Au₃Sn in Fm3̄m / N12-SX / calculated band gap: 0.0 eV
LaAuTe2 in Pc / r2SCAN / formation enthalpy: -1.1 eV per atom
Li₂TeI₆ in R3̄ / HSE06+D3 / calculated band gap: 2.7 eV
Al₅NAs₂Sb₂ in Cm, at 2 GPa / r2SCAN / maximum first-shell Sb–neighbour separation r_max: 2.637 Å / volume change: -3.212 %
post-perovskite MnGeO₃ / r2SCAN (remark: not the ground state) / a: 2.855 Å / lattice parameter b: 9.648 Å / lattice constant c: 7.023 Å / ρ: 6.029 g/cm^3 / ⟨d_NN⟩: 1.958 Å; vs measured: MnGeO3 (orthopyroxene (enstatite type), Pbca): density 4.777 g/cm³ (X-ray lattice constants)
TaIrGe in P4/nmm / TASK / calculated band gap: 0.0 eV; vs measured: TaIrGe (cubic half-Heusler (LiAlSi-type), F-43m): band gap 1.64 eV (ceramic, 300 K, UV-vis diffuse reflectance)
Cs2Rb2KCuSb2 in R-3m, -2% biaxial strain in the (10-10) plane / r2SCAN / harmonic average of the effective mass of holes over crystal directions: 1.518 m_0 / elastic strain energy: 3.142 meV/atom / average in-plane stress (σ_xx + σ_yy)/2 (tensile > 0): -0.577 GPa
MgAl2O4 spinel in Fd-3m / r2SCAN / calculated band gap: 6.2 eV
Sb2AlNAs2 in P-3m1 / PBEsol / electronic density of states near the Fermi level (within about 0.2 eV): 0.259 states/eV per atom / Voigt–Reuss–Hill shear modulus: 35.11 GPa / E_Hill: 94.23 GPa / elastic stiffness constant C11: 146.8 GPa / elastic stiffness constant C12: 87.10 GPa / elastic stiffness constant C13: 69.96 GPa
FeCo₂Ni₂ in R3m, +1.5% biaxial strain in the (0001) plane, other dimensions held / MEAM (force field) / elastic strain energy: 7.055 meV/atom / average in-plane stress (σ_xx + σ_yy)/2 (tensile > 0): 6.473 GPa
Ba₃Sr₅Ti₈O₂₄ in P4/mmm / PET-OMat-S+D3(BJ) (machine-learned potential) / volume per atom: 12 Å³ per atom
Rb₂ZnCl₂Br₂ in I4/mmm / SevenNet-l3i5 (machine-learned potential) / B_0: 15 GPa
VMnFeGa in F4̄3m, +3.6% uniaxial strain along [111], other dimensions held / PBEsol / net spin moment: 0.2 μB/atom; vs measured: unstrained VMnFeGa (alloy, disordered L2_1-type Heusler, Fe/Mn mixed 50:50, Fm-3m): saturation moment per atom 0.23 μB (5 K, isothermal magnetization)
C5H6IN3O2 in P212121, at 0.5 GPa / MN12-SX / calculated minimum direct energy gap: 2.536 eV; vs measured: C5H6IN3O2 (P212121) at ambient pressure: optical gap 2.53 eV (UV-Vis transmission cutoff)
CO₂ in P4₂/mnm / HSE06+D3 (remark: doubtful: two programs disagree under rVV10) / volume per atom: 15 Å³ per atom; vs measured: CO2 (Pa-3): volume 14.82 Å³/atom (150 K, diffraction)
Ni₂AgSn₆ in C2/m, +1.5% biaxial strain in the (001) plane / vdW-DF-cx / calculated band gap: 0.0 eV